CsSnIBr₂ perovskite in P4/mmm, #123, +2% uniaxial strain parallel to [110] by B3LYP -> theoretical energy gap 1.6 eV; vs expt.: unstrained CsSnIBr2 (alloy, Pm-3m): band gap 1.62 eV (diffuse reflectance)
hexagonal BN in P6₃/mmc, #194, +1.2% equibiaxial strain in (0001) by rVV10 (remark: doubtful) -> unit-cell edge length c 6.704 Å; vs expt.: unstrained BN (hexagonal layered, AA' stacking, P63/mmc): a = 2.507, c = 6.671 Å (300 K, synchrotron powder XRD)